How well do first-principles methods describe Cr2Te3 (P-31c)?

Density. Calculations give 6.39 g/cm³ with PBE, 6.831 g/cm³ with PBEsol and 6.28 g/cm³ with r2SCAN. In the lab it is 7 g/cm³.

Net moment. Calculations give 1.208 μB/atom with PBEsol, 1.21 μB/atom with PBE, 1.192 μB/atom with LDA, 1.21 μB/atom with r2SCAN and 1.217 μB/atom with HSEsol. Experiment gives 0.8 μB/atom (from magnetisation measurements).

Lattice constant c. Calculations give 11.95 Å with PBEsol. Measurements give 11.8 Å (trigonal Cr2S3 type, 85 K, neutron diffraction).

Lattice constant a. Calculations give 6.762 Å with PBEsol. Measurements give 6.812 Å (trigonal Cr2S3 type, third of three samples).

Volume. Calculations give 25.79 Å³/atom with CHGNet 0.3.0 (machine-learned potential), 23.66 Å³/atom with PBEsol, 25.34 Å³/atom with PET-OMat-S (machine-learned potential), 25.74 Å³/atom with r2SCAN and 25.31 Å³/atom with PBE. In the lab it is 24.27 Å³/atom (diffraction).